CsCl-type iron monoaluminide(110), 10.1 Å film by GGA-PBE → calculated electronic band gap 0.00 eV [measured: bulk FeAl (Pm-3m): band gap 0 eV (metallic, no gap)]
NbWSe4, freestanding sheet by HSE03 (remark: doubtful: the step to a band edge, which was taken from another method's bands, may not hold here) → calculated electronic band gap 0.00 eV
ordered Sn0.125Si0.375Ge0.5 (No. 38) by GFN1-xTB (tight binding) → calculated electronic band gap 0.00 eV
Na3In2CoO6 (No. 12) by GGA-PBEsol → calculated electronic band gap 1.21 eV
LiCl, (10-10) film, about 14 Å thick, with Br for the outermost Cl by HSE06@PBE → calculated electronic band gap 5.91 eV
SbGaSe2Te (No. 12), freestanding sheet, 2 layers by PBE+D3(BJ) (remark: doubtful: the cells may differ in a second way, such as a distortion that only some of them made, so their differences needn't come from the stated change) → calculated electronic band gap 0.32 eV
RuPdSi2 (P21), (001) surface, 14.2 Å film by GGA-PBE → calculated electronic band gap 0.00 eV
rock-salt scandium arsenide (No. 225) by rev-vdW-DF2 → calculated electronic band gap 0.00 eV [measured: band gap 0 eV (metallic, no gap)]
GaAl2Sb3(11-20) (No. 156), 8.7 Å film by GGA-PBEsol → calculated electronic band gap 0.61 eV
Ba3As2O8 (No. 166) by RPBE → calculated electronic band gap 4.42 eV
ThBiSe (P4/nmm) by GGA-PBEsol → calculated electronic band gap 0.00 eV
cubic CsO4Cl by GLLB-SC (remark: doubtful: the cell's symmetry or starting geometry may have kept it from a lower structure) → calculated electronic band gap 9.83 eV
Te (tellurium) (No. 65), (100) surface, 11.3 Å film by LDA → calculated electronic band gap 0.00 eV [measured: bulk Te (P3121): band gap 0.33 eV]
alpha-quartz germanium dioxide(0001) (No. 154), 5.7 Å film by TPSS → calculated electronic band gap 2.41 eV [measured: bulk GeO2 (hexagonal, quartz type, P3121): band gap 6.6 eV]
ordered Hf0.5Ti0.5O2 (No. 18) by HSE → calculated electronic band gap 4.28 eV [measured: Hf0.5Ti0.5O2 (orthorhombic, Pbcn): optical gap 3.42 eV (film, as deposited, indirect allowed transition, XPS Hf:Ti 0.48:0.52, optical absorption)]
cubic calcium stannate by r²SCAN → calculated electronic band gap 2.15 eV [measured: CaSnO3 (Pnma): optical gap 4.44 eV (at an unstated temperature)]
KSb2(010) (No. 12), 6.3 Å film by PBE+D3(BJ) (remark: doubtful: the gap is so narrow that the bands may be crossed or inverted) → calculated electronic band gap 0.13 eV
GeSc2SeTe3(010) (No. 44), 8.8 Å film by HSE03 → calculated electronic band gap 1.03 eV
In2PO5 (No. 2) by HSE06@PBE → calculated electronic band gap 3.25 eV
ordered In0.75Al0.25P0.75Sb0.25 (No. 8) by GGA-PBEsol → calculated electronic band gap 0.00 eV
ScSbSe2Te (No. 160), freestanding sheet, 3 layers by PBE+D3(BJ) → calculated electronic band gap 0.00 eV
γ-CsPbI3 (Pnma), (010) surface, 7.3 Å film by HSEsol → calculated electronic band gap 3.46 eV
Na2PdAs2 (No. 63) by HSE → calculated electronic band gap 1.00 eV
ordered Sc0.25Al0.5In0.25N (No. 47) by B3LYP → calculated electronic band gap 3.55 eV
In2Ga3AlSb4As2 (Cm) by GGA-PBE → calculated electronic band gap 0.00 eV
ordered In0.5Ga0.5P0.5As0.5(11-20) (No. 156), 8.1 Å film by GGA-PBE → calculated electronic band gap 1.47 eV
ordered In1.5Ga0.5O3 (No. 146) by HSE06@PBE → calculated electronic band gap 2.92 eV
GaAl5 (C2/m), (100) surface, 18.1 Å film by GGA-PBE → calculated electronic band gap 0.00 eV
Tl4Al4P4Sb3As (P3m1) by GGA-PBEsol → calculated electronic band gap 0.00 eV
Zr2TiNbN4(010) (No. 12), 6.3 Å film by GGA-PBEsol → calculated electronic band gap 0.00 eV
Sc3AlN4 (Pm-3m) by WC → calculated electronic band gap 0.31 eV
SnSe2 (tin diselenide) (No. 122), (110) surface, 17.8 Å film by HSE06@PBE → calculated electronic band gap 2.00 eV [measured: bulk SnSe2 (P-3m1): band gap 1.21 eV (300 K, piezoreflectance)]